Computed values

crystal  space group  system  theory  result  experimental value
sodium triborate  Cc, no. 9  without spin polarization  DFT-PBE  E_form -2.3 eV/atom  Na2B6O10 (phase not stated): formation enthalpy = -1101.4 kcal/mol (298 K)
Li3ZnInSi2  P6_3mc, no. 186  -  r2SCAN+rVV10  volume 18 Å3/atom  -
copper diselenite  C2/c, no. 15  -  r2SCAN+rVV10  maximum local magnetic moment 0.64 Bohr magnetons; magnetisation μ_0M 0.00 T; energy change from FM to the most stable non-FM ordering -27 meV per magnetic atom  ordered moment = 0.52 μB (for Cu, at 6 K, by neutron diffraction, on a single crystal)
Hg2Pd2Se3S  P1, no. 1  start: r²SCAN  G0W0 from r2SCAN  minimum over k of E_c(k) − E_v(k) in r2SCAN-based G0W0 1.65 eV; ΔE_g (direct minus fundamental, G0W0 from r²SCAN) 0.48 eV  -
Na2CO2I2  C2/m  -  DFT-PBE  volume 36 Å3/atom  -
Ba3Lu4O9  R3, no. 146  -  DFT-HSE06  computed direct band gap 5.07 eV; volumetric mass density 8.03 g/cm^3; energy above the convex hull of competing phases -9 meV atom⁻¹  band gap = 5.64 eV (powder, diffuse reflectance)
FeSn2  I4/mcm  -  DFT-r2SCAN  maximum local magnetic moment 2.50 Bohr magnetons; magnetisation μ_0M 0.00 T; absolute spin polarisation at the Fermi level 0.0 %; energy change from FM to the most stable non-FM ordering -63.4 meV per magnetic atom  ordered moment = 1.64 μB (C16 (CuAl2 type), for Fe, 5 K)
apatite-type Sr5(PO4)3Br  -  -  GW (G0W0 from r2SCAN)  computed bandgap 8.1 eV  -
LiYSi2O6  C2/c, no. 15  -  DFT-r2SCAN  volume 12 Å3/atom  -
potassium manganese chloride  Pnma, no. 62  -  r2SCAN+rVV10  volumetric mass density 2.81 g/cm^3; energy above the convex hull of competing phases -23 meV atom⁻¹; crystal binding energy relative to isolated atoms 3.63 eV/atom  KMnCl3 (tetragonal perovskite): density = 2.67 g/cm³ (flotation in toluene)
MoCoP  Pnma, no. 62  -  DFT-r2SCAN  volume 12 Å3/atom  -
iron(II) titanate  Cc, no. 9  -  r2SCAN+U  maximum local magnetic moment 3.40 Bohr magnetons; magnetisation μ_0M 0.00 T; energy change from FM to the most stable non-FM ordering -22.7 meV per magnetic atom  FeTiO3 (ilmenite, R-3): ordered moment = 4 μB (for Fe)
TaPb6SnSe2  P-3m1, no. 164  -  DFT-r2SCAN  computed bandgap 0.0 eV  -
Na8Li25F33  P-1, no. 2  -  r2SCAN+rVV10  computed bandgap 7.3 eV  -
Sm(OH)2F  Pm  -  vdW-DF-cx  volume 10 Å3/atom  -
δ-manganese(III) oxide  -  -  r2SCAN+U  E_form -1.9 eV/atom  Mn2O3 (phase not stated): formation enthalpy = -971 kJ/mol, or -2.01 eV/atom (298 K)